DFT results

compound  symmetry  case  method  result  experiment
PtSnS  #29  at T = 300 K  DFT (r2SCAN)  median heat-carrier MFP 110 nm; median group velocity vg of the heat carriers 2.3 km/s; τ_median of heat-conducting phonons 42 ps  -
SrP2  #14  -  DFT (r2SCAN)  optical dielectric constant 8.49; lattice contribution to the permittivity ε_latt 6.78; refractive index (RI) 2.91; optical anisotropy Δn 0.494; sub-bandgap reflectance 0.239; electronic polarizability volume 12.5 Å³ per formula unit  -
ZnGeTeO6  #149  -  DFT (r2SCAN)  highest LO frequency of the IR-active modes 746 cm-1  -
La5Ge2C2  #55  -  DFT (r2SCAN)  cell volume per atom 25.7 Å³ per atom  volume = 27.27 Å³/atom (diffraction)
MgAs2Te4  R-3m  -  r2SCAN+rVV10  ω_max 262 cm-1; highest zone-centre LO frequency 262 cm-1; ⟨ωph⟩ 112 cm-1; ΘD from the first moment of the phonon DOS 215 K; maximum phonon gap 0 cm-1; E_ZPE 20.8 meV/atom  -
Mg2(AsO4)F  #9  -  DFT (r2SCAN)  strongest infrared line wavenumber 826 cm-1; maximum IR mode intensity 294 km/mol; total infrared intensity 3819 km/mol; highest LO frequency of the IR-active modes 933 cm-1  -
BaMnP2S8  #147  at T = 300 K  DFT (r2SCAN)  cutoff frequency for 50% of the phonon heat transport 45 cm-1; cutoff frequency for 90% of the phonon heat transport 201 cm-1  -
TiS3  #63  -  r2SCAN+rVV10 and r2SCAN  strongest infrared line wavenumber 273 cm-1; maximum IR mode intensity 1020 km/mol; total infrared intensity 1308 km/mol; highest LO frequency of the IR-active modes 565 cm-1  -
MnSnSe4  #10  at T = 300 K  r2SCAN+rVV10  frequency at 50% cumulative lattice thermal conductivity for 100 nm grains 60 cm-1; frequency at 90% cumulative lattice thermal conductivity for 100 nm grains 107 cm-1  -
ZnPd2PtO6  #65  valence-band holes  HSE06 with spin–orbit coupling  maximum PF/τ at 300 K with a Seebeck coefficient of at least 100 μV/K in magnitude 21 ×10¹⁰ W/(m K² s)  -
SmZrF7  #4  -  DFT (r2SCAN)  elastic constant C44 23.6 GPa; elastic constant C55 21.9 GPa; elastic constant C66 76.2 GPa; elastic constant C15 6.1 GPa; elastic constant C25 10.8 GPa; elastic constant C35 -7.7 GPa  -
AgPdO2  #10  valence-band holes  HSE06 with spin–orbit coupling  Seebeck coefficient at 900 K and a carrier concentration of 1e+18 cm⁻³ 664 μV/K; Seebeck coefficient at 900 K and a carrier concentration of 1e+19 cm⁻³ 566 μV/K; Seebeck coefficient at 900 K and a carrier concentration of 1e+20 cm⁻³ 370 μV/K; Seebeck coefficient at 900 K and a carrier concentration of 1e+21 cm⁻³ 183 μV/K  -
PrPS4  I41/acd  at 600 K  DFT (r2SCAN)  frequency at 50% cumulative lattice thermal conductivity for 100 nm grains 35 cm-1; frequency at 90% cumulative lattice thermal conductivity for 100 nm grains 72 cm-1  -
Hf7ZrO16  I-4m2  holes  r2SCAN with spin–orbit coupling  Seebeck coefficient at 900 K and a carrier concentration of 1e+18 cm⁻³ 901 μV/K; Seebeck coefficient at 900 K and a carrier concentration of 1e+19 cm⁻³ 703 μV/K; Seebeck coefficient at 900 K and a carrier concentration of 1e+20 cm⁻³ 505 μV/K; Seebeck coefficient at 900 K and a carrier concentration of 1e+21 cm⁻³ 307 μV/K  -
Mg3NiO4  #65  -  r2SCAN+U  Mg RMS displacement per axis at 0 K 0.047 Å; Ni RMS displacement per axis at 0 K 0.037 Å; O RMS displacement per axis at 0 K 0.051 Å  -
Ba2GeTe4  #40  -  r2SCAN and r2SCAN+rVV10  optical dielectric constant 7.11; lattice contribution to the permittivity ε_latt 5.01; refractive index (RI) 2.67; optical anisotropy Δn 0.117; sub-bandgap reflectance 0.207; electronic polarizability volume 43.4 Å³ per formula unit  -
β-Ga2Se3  -  at T = 300 K  DFT (r2SCAN)  cutoff frequency for 50% of the phonon heat transport 37 cm-1; cutoff frequency for 90% of the phonon heat transport 82 cm-1  -
Ca2WO5  #14  valence-band holes  HSE06 with spin–orbit coupling  largest ratio of power factor to scattering time at 300 K 6.9 ×10¹⁰ W/(m K² s); largest ratio of power factor to scattering time at 600 K 9.3 ×10¹⁰ W/(m K² s); largest ratio of power factor to scattering time at 900 K 11 ×10¹⁰ W/(m K² s)  -
KNaGeO3  #33  conduction-band electrons  HSE06 with spin–orbit coupling  Seebeck coefficient at 900 K and a carrier concentration of 1e+18 cm⁻³ -530 μV/K; Seebeck coefficient at 900 K and a carrier concentration of 1e+19 cm⁻³ -333 μV/K; Seebeck coefficient at 900 K and a carrier concentration of 1e+20 cm⁻³ -153 μV/K  -
CaSi7N10  #7  -  DFT (r2SCAN)  elastic constant C44 92.4 GPa; elastic constant C55 94.3 GPa; elastic constant C66 112 GPa; elastic constant C15 -26.1 GPa; elastic constant C25 -12.2 GPa; elastic constant C35 -20.0 GPa  -
CuAu-ordered GaAlAs2  P-4m2  -  DFT (r2SCAN)  maximum Pockels coefficient r_max 1.91 pm/V; maximum n³r 58.0 pm/V; maximum n³r/ε with ε along the applied field 4.94 pm/V  -
LaMnTeO6  #15  -  r2SCAN+U  computed Eg (direct) 1.42 eV; computed band gap with SOC 1.34 eV  -
Y(SeO3)F  #14  -  hybrid DFT (HSE06)  optical dielectric constant 3.23; refractive index (RI) 1.80; optical anisotropy Δn 0.151; sub-bandgap reflectance 0.081; electronic polarizability volume 8.24 Å³ per formula unit  -
Tl2MnGeTe4  #121  at T = 300 K  r2SCAN+rVV10  cutoff frequency for 50% of the phonon heat transport 23 cm-1; cutoff frequency for 90% of the phonon heat transport 85 cm-1  -